{"formula": "cubic NbSnBaKO₆", "sg": "F4̄3m, no. 216", "xc": "MACE-MPA-0 (machine-learned potential)", "formation enthalpy [eV/atom]": -2.47}
{"formula": "tetragonal ordered Ga₀.₂₅Al₀.₇₅N", "sg": "P4̄m2, no. 115", "xc": "TASK", "theoretical minimum direct energy gap [eV]": 4.656, "measured": "Ga0.25Al0.75N (alloy, P63mc): band gap 5.2 eV (film, doped, 295 K, photoluminescence)"}
{"formula": "SbBiSe₂Te", "case": "atomically thin sheet", "xc": "MS2", "remark": "doubtful", "valence band maximum below the vacuum level [eV]": 5.22}
{"formula": "rhombohedral iridium platinum nickel silicide IrPt₂NiSi₂", "sg": "R3̄m, no. 166", "case": "at 4 GPa", "xc": "r²SCAN+rVV10", "density of states within about 0.2 eV of the Fermi energy [states/eV per atom]": 0.580}
{"formula": "cubic perovskite cesium calcium fluoride", "xc": "GW (G0W0 from PBE)", "theoretical minimum direct energy gap [eV]": 10.55}
{"formula": "rhombohedral Co₂PBr", "sg": "R3m, no. 160", "xc": "SevenNet-l3i5 (machine-learned potential)", "Voigt–Reuss–Hill shear modulus [GPa]": 22.68, "E_Hill [GPa]": 62.57, "C11 [GPa]": 155.6, "C12 [GPa]": 133.2, "C13 [GPa]": 29.35, "C33 [GPa]": 126.4}
{"formula": "LiH2OCl", "sg": "Cmcm", "case": "on the lattice of LiH2OBr", "xc": "PBEsol+D3", "theoretical minimum direct energy gap [eV]": 5.126}
{"formula": "NiAgPt2", "sg": "R-3m", "xc": "MACE-MPA-0 (machine-learned potential)", "mean atomic volume [A^3/atom]": 15.0}
{"formula": "monoclinic Ge₂OF₂", "sg": "C2/m, no. 12", "xc": "DFT-LDA", "direction-averaged hole mass m_h (harmonic mean) [mₑ]": 0.863}
{"formula": "monoclinic TeSe₅", "sg": "C2, no. 5", "case": "C2 order with 17% unlike pairs", "xc": "DFT-LDA", "remark": "doubtful: it includes the strain energy of another functional's geometry", "formation enthalpy [eV/atom]": 0.01}
{"formula": "hexagonal vanadium tungsten molybdenum sulfide V₂WMoS₈", "sg": "P6̄m2, no. 187", "case": "-1% uniaxial strain along [1-100]", "xc": "PBE+D3(BJ)", "net spin moment [μ_B/atom]": 0.12}
{"formula": "orthorhombic ordered NiGe₀.₅Si₀.₅", "sg": "Pmm2, no. 25", "case": "+1.6% uniaxial strain along [100]", "xc": "DFT (PBE)", "density of states within about 0.2 eV of the Fermi energy [states/eV per atom]": 0.321, "average v_F [10⁵ m/s]": 5.693, "strain energy [meV atom⁻¹]": 0.409, "stress along the uniaxial loading direction (positive for tension) [GPa]": 0.770}
{"formula": "trigonal calcium magnesium nitride (CaMg₂N₂)", "sg": "P3̄m1, no. 164", "xc": "r²SCAN+D4", "conduction-band effective mass [mₑ]": 0.25}
{"formula": "trigonal GeSi₅", "sg": "P3m1, no. 156", "case": "+1% biaxial strain in the (0001) plane", "xc": "GFN1-xTB (tight binding)", "theoretical minimum direct energy gap [eV]": 0.874}
{"formula": "rhombohedral silver copper nickel silicide Ag₂Cu₃NiSi₂", "sg": "R3m, no. 160", "case": "at 3 GPa", "xc": "r2SCAN meta-GGA", "density of states within about 0.2 eV of the Fermi energy [states/eV per atom]": 0.308}
{"formula": "orthorhombic barium palladium nickel carbide BaPd₃NiC", "sg": "Pnma, no. 62", "xc": "DFT (PBE)", "net spin moment [μ_B/atom]": 0.00}
{"formula": "GeSb4Te4", "sg": "P-3m1", "xc": "rev-vdW-DF2", "formation enthalpy [eV/atom]": -0.09}
{"formula": "B1 lead(II) selenide", "case": "+1.6% uniaxial strain along [110]", "xc": "PET-MAD-S 1.6 (machine-learned potential)", "strain energy [meV atom⁻¹]": 1.012, "stress along the uniaxial loading direction (positive for tension) [GPa]": 0.671}
{"formula": "monoclinic trivanadium tetrasulfide (V₃S₄)", "sg": "C2/m, no. 12", "xc": "PET-OMat-S (machine-learned potential)", "mean atomic volume [A^3/atom]": 15.5, "measured": "volume 15.62 Å³/atom (diffraction)"}
{"formula": "YSc2In2N5", "sg": "Imm2", "case": "+0.8% biaxial strain in the (001) plane", "xc": "DFT (PBEsol)", "mean atomic volume [A^3/atom]": 12.5}
{"formula": "VSSe", "case": "sheet, +1% biaxial strain in its plane", "xc": "SevenNet-0 (machine-learned potential)", "strain energy [meV atom⁻¹]": 0.800, "mean in-plane 2D stress (positive = tensile) [N/m]": 0.384}
{"formula": "orthorhombic titanium molybdenum chromium boride TiMo₂CrB₄", "sg": "Amm2, no. 38", "case": "-1% biaxial strain in the (100) plane", "xc": "PET-OMat-S (machine-learned potential)", "strain energy [meV atom⁻¹]": 3.343, "⟨σ_∥⟩ (tension positive) [GPa]": -5.580}
{"formula": "hexagonal gallium vanadium carbide GaVC₂", "sg": "P6₃mc, no. 186", "xc": "r²SCAN+rVV10", "theoretical minimum direct energy gap [eV]": 1.119}
{"formula": "orthorhombic Mo-Al compound MoAl", "sg": "Cmmm, no. 65", "xc": "r2SCAN meta-GGA", "remark": "without LO-TO splitting", "highest optical phonon frequency at Γ [1/cm]": 368}
{"formula": "orthorhombic Zr-Zn compound Zr₃Zn", "sg": "Pmm2, no. 25", "xc": "DFT (PBE)", "formation enthalpy [eV/atom]": -0.03}
{"formula": "tetragonal bismuth manganese aluminum oxide Bi₂MnAlO₆", "sg": "P4/mmm, no. 123", "xc": "PET-OMat-S (machine-learned potential)", "remark": "without LO-TO splitting", "highest optical phonon frequency at Γ [1/cm]": 678}
{"formula": "Cd6SeSTe4", "sg": "P3", "case": "+2.4% uniaxial strain along [1-100]", "xc": "PBE0@PBE", "theoretical electronic band gap [eV]": 1.75}
{"formula": "trigonal Al₈P₂As₃Sb₃", "sg": "P3m1, no. 156", "case": "-1.2% uniaxial strain along [0001]", "xc": "r2SCAN meta-GGA", "strain energy [meV atom⁻¹]": 1.552, "stress along the uniaxial loading direction (positive for tension) [GPa]": -1.673}
{"formula": "CdZnSe2", "sg": "R3m", "case": "+2% biaxial strain in the (0001) plane", "xc": "PET-OMAD-S+D3(BJ) (machine-learned potential)", "strain energy [meV atom⁻¹]": 6.049, "⟨σ_∥⟩ (tension positive) [GPa]": 1.944}
{"formula": "4H-silicon carbide", "sg": "P6₃mc, no. 186", "case": "started as P63mc", "xc": "HSE06@PBE", "theoretical electronic band gap [eV]": 3.17, "measured": "band gap 3.26 eV (4H, below 5 K)"}
{"formula": "BiAsSe4", "sg": "I41/a", "xc": "DFT (PBE)", "density of states within about 0.4 eV of the Fermi energy [states/eV per atom]": 0.595}
{"formula": "monoclinic Ba-Hg-Pb compound BaHgPb", "sg": "C2/m, no. 12", "case": "+3% biaxial strain in the (001) plane", "xc": "DFT (PBEsol)", "mean atomic volume [A^3/atom]": 33.3}